Computed values

Formula, Space group, Case, Functional, Result, measured
tetragonal MgCs2F4, "I4/mmm, No. 139", -, DFT-r2SCAN, density 4.72 g/cm3; E_compound − E_competing phases 3 meV/atom; E_coh 4.28 eV per atom, -
Ru3Al2Si4, Cmcm, -, PBEsol+DMFT at 600 K with a fixed double counting, magnetic-ion contribution to the states at the poorer edge of the DMFT gap (0 if there is no gap or a wide band sets it) 0.00 %, -
rhombohedral yttrium sesquioxide, "R-3c, No. 167", -, derived from the RPA on formation and cohesion (on r2SCAN's orbitals), RPA-calculated energy of formation per atom of oxygen -6.44 eV, -
monoclinic Bi3LaTe6, "P21/m, No. 11", -, r2SCAN+rVV10, shear modulus 14 GPa; modulus of elasticity 36 GPa, -
Ti3Co2Ga3, P-62m, -, DFT-r2SCAN, incompressibility 145 GPa, -
orthorhombic Ba3SiI2, "Fddd, No. 70", -, r2SCAN+rVV10, V/N 43.4 Å³/atom, volume 43.50 Å³/atom (diffraction)
Cu2B2Se3S, C2, -, AFQMC on cohesion (with the RPA's size correction), cohesive energy from auxiliary-field quantum Monte Carlo 4.08 eV per atom; fraction of the cohesive energy due to electron correlation 46 %, -
Cr2Rh3, Cmcm, -, DFT-r2SCAN, V/N 13.5 Å³/atom, -
tetragonal Ga2Co3 (110), "P4/mmm, No. 123", -, DFT-r2SCAN, E_vac − E_F 4.84 eV, -
trigonal Al2Nb3TiC2, "P3m1, No. 156", -, the RPA on formation and cohesion (on r2SCAN's orbitals), cohesive energy in the random-phase approximation 6.42 eV per atom, -
hexagonal silicon diphosphate, "P63/m, No. 176", -, derived from the RPA on the volume (on r2SCAN's orbitals), density calculated in the random-phase approximation 2.911 g/cm3, "SiP2O7 (AIII, monoclinic, P21/c): density 3.046 g/cm³ (single crystal, X-ray density, X-ray diffraction)"
rhombohedral GeI3, "R-3, No. 148", -, r2SCAN+rVV10, V/N 42.3 Å³/atom, -
pyrochlore-type lanthanum zirconium oxide, -, -, DFT-r2SCAN, calculated energy band gap 4.55 eV, -
Fe4GaAl3, Pmmm, (001) surface, DFT-r2SCAN, specific surface energy 1.71 J/m², -
rock-salt lutetium monotelluride, -, -, DFT-r2SCAN, incompressibility 72 GPa, -
α-PbO2-type manganous fluoride (021), -, -, r2SCAN+U, specific surface energy 0.64 J/m², -
orthorhombic TaNiSr4O8, "Cmmm, No. 65", -, r2SCAN+U, formation energy from the elements -2.90 eV per atom, -
L12 CuNi3 (100), -, -, DFT-r2SCAN, specific surface energy 2.32 J/m², -
V2O3, C2/c, -, r2SCAN+U, incompressibility 216 GPa, "V2O3 (α-Al2O3 type (trigonal), R-3c): bulk modulus 167.82 GPa (single crystal, 298 K, isothermal, Hill average, ultrasonic pulse)"
rhombohedral Ta2Ba3O8, "R-3m, No. 166", -, DFT-HSE06, V/N 17.6 Å³/atom, -
hexagonal CoTc3 (0001), "P63/mmc, No. 194", -, DFT-r2SCAN, E_vac − E_F 4.96 eV, -
tetragonal CuAg2SbS4, "I-42m, No. 121", -, DFT-r2SCAN, shear modulus 18 GPa; modulus of elasticity 48.5 GPa, -
vacancy-ordered double perovskite Cs2SnCl6, Fm-3m, -, r2SCAN+rVV10, incompressibility 16 GPa, -
Na3AlF6, P21/c, -, r2SCAN+rVV10, shear modulus 34 GPa; modulus of elasticity 87 GPa, "shear modulus 27 GPa (polycrystal, 99.5% dense, resonance frequency and static compression), Young's modulus 68 GPa (polycrystal, 99.5% dense, resonance frequency and static compression)"
orthorhombic Sc3As2S, "Immm, No. 71", -, DFT-r2SCAN, V/N 19.6 Å³/atom, -
LuBi3O6, R-3, -, DFT-HSE06, calculated energy band gap 3.45 eV, -
rhombohedral GaFe3Li4O8 (01-12), "R-3m, No. 166", -, DFT-r2SCAN, specific surface energy 0.82 J/m², -
monoclinic Ag2B2Te3S (201), "C2, No. 5", -, DFT-r2SCAN, specific surface energy 0.25 J/m², -
cubic Ca3PBr3 (100), "Pm-3m, No. 221", -, r2SCAN+rVV10, specific surface energy 0.44 J/m², -
rhombohedral elemental selenium, "R-3, No. 148", -, r2SCAN+rVV10, formation energy from the elements 0.02 eV per atom, "Se (amorphous, vitreous): formation enthalpy 5 kJ/mol (298 K, relative to gray Se)"
orthorhombic Sc4SiS2 (010), "Cmmm, No. 65", -, DFT-r2SCAN, specific surface energy 0.81 J/m², -
rhombohedral Al2PbSb2O7, "R32, No. 155", -, diffusion Monte Carlo on cohesion (with LDA's fixed nodes), DMC atomization energy per atom 5.05 eV per atom, -